KNa2ScAl2V8Si14O46 (P1, triclinic); r2SCAN+U+rVV10; calculated E_g^dir: 0.55 eV
Nb3Mn3ZnSi2 (Pnma); r²SCAN; heat of formation: -0.39 eV atom⁻¹
RaTe3 (P4bm, tetragonal); HSE; calculated band gap: 1.35 eV
SrNbO2 (P4/mmm, tetragonal); r²SCAN; atomic volume: 14.6 Å3/atom
Be2SiON2 (Cmc2_1, orthorhombic); HSE; calculated E_g^dir: 7.67 eV
Hf2TeSe (P-6m2, hexagonal), (20-23) surface; r²SCAN; surface energy: 1.28 J/m²
V2CrTcNiAlB4 (Pmm2); r²SCAN (remark: the magnetic order is undecided); magnetic moment: 0.11 μB per atom
Mn3MoN4 (P4/mmm, tetragonal); r²SCAN; magnetic moment: 0.00 μB per atom
211 MAX phase Nb2AlC; r²SCAN; shear modulus G: 120 GPa; Young's modulus of elasticity: 296 GPa; vs observed: shear modulus = 117 GPa (polycrystal, ultrasonic speeds of sound), Young's modulus = 294 GPa (polycrystal)
CuRh2O4 (I4_1/amd, tetragonal); r2SCAN+U; magnetic moment: 0.14 μB per atom
La3Si3Sb (Immm, orthorhombic); r²SCAN; ρ: 5.22 g/cm³; energy above the lowest-energy combination of other phases: 87 meV per atom; E_coh per atom: 4.95 eV atom⁻¹; total density of states (TDOS) at E_F: 0.40 per eV per atom
LiGaBr4 (P21/c); r2SCAN+rVV10; atomic volume: 27.9 Å3/atom
chalcopyrite zinc tin phosphide (I-42d, tetragonal); r2SCAN+rVV10; ρ: 4.57 g/cm³; energy above the lowest-energy combination of other phases: -32 meV per atom; E_coh per atom: 3.33 eV atom⁻¹; vs observed: density = 4.527 g/cm³ (chalcopyrite, X-ray)
Ba7Cu3Nb4O21 (R3, rhombohedral); r²SCAN; bulk modulus B_0: 142 GPa
Ni2SnO5 (C2/c, monoclinic); r2SCAN+U+rVV10 (remark: the magnetic order is undecided); maximum on-site magnetic moment: 1.24 μ_B; μ_0M_s: 0.29 T; absolute DOS spin polarization at E_F: 100 %; energy of the lowest non-ferromagnetic order relative to the ferromagnetic state: 0.0 meV per magnetic atom
MnZn2 (Fd-3m); r²SCAN; ρ: 7.14 g/cm³; energy above the lowest-energy combination of other phases: 7 meV per atom; E_coh per atom: 2.16 eV atom⁻¹; total density of states (TDOS) at E_F: 0.25 per eV per atom
Ta3W (Pm-3n, cubic); r²SCAN; shear modulus G: 32 GPa; Young's modulus of elasticity: 93 GPa
CoAl2 (P2_1/c, monoclinic); r²SCAN; ρ: 4.95 g/cm³; energy above the lowest-energy combination of other phases: 135 meV per atom; E_coh per atom: 4.27 eV atom⁻¹; total density of states (TDOS) at E_F: 0.34 per eV per atom
MnFe (Pmmn), (100) surface; r²SCAN; work function: 3.64 eV
SrScZrN3 (P2_1/m, monoclinic); r²SCAN; heat of formation: -1.73 eV atom⁻¹
Li2FeGe (F-43m, cubic); r²SCAN; atomic volume: 13.3 Å3/atom
LiCd2InTe4 (I-4, tetragonal); HSE; magnetic moment: 0.00 μB per atom
Ba3SrMg2Ir2O12 (Pn-3m), (210) surface; r²SCAN (remark: may be polar); surface energy: 1.31 J/m²
Ta19Ir18Cu3 (P4/nmm, tetragonal); r²SCAN; bulk modulus B_0: 280 GPa
Ca3TbAlTi3O12 (Pc), (122) surface; r²SCAN; surface energy: 1.39 J/m²
Zr2Ge3 (Pmma); r²SCAN; calculated band gap: 0.00 eV
ZnBeWMoN4 (P3m1, trigonal); r²SCAN; magnetic moment: 0.00 μB per atom
CsBa3PbBi (Pmc2_1, orthorhombic); r2SCAN+rVV10; calculated band gap: 0.32 eV
TiMnH (Pmma), double counting: fixed, bands: r2scan, kelvin: 600; r2SCAN+DMFT at 600 K with a fixed double counting, paramagnetic; gap in the paramagnetic DMFT spectral function: 0.0 eV; largest PM-state long-lived site magnetic moment along one axis calculated with DMFT: 1.68 μ_B; largest single-axis instantaneous local moment from dynamical mean-field theory: 2.47 μ_B
Na4AlNH4 (Imm2, orthorhombic); r2SCAN+rVV10; ρ: 1.70 g/cm³; energy above the lowest-energy combination of other phases: 192 meV per atom; E_coh per atom: 2.63 eV atom⁻¹
ScTa6Ge (Pmmn); r²SCAN; calculated band gap: 0.00 eV
Th14SbAs6O7N7 (P3); r2SCAN+rVV10; bulk modulus B_0: 136 GPa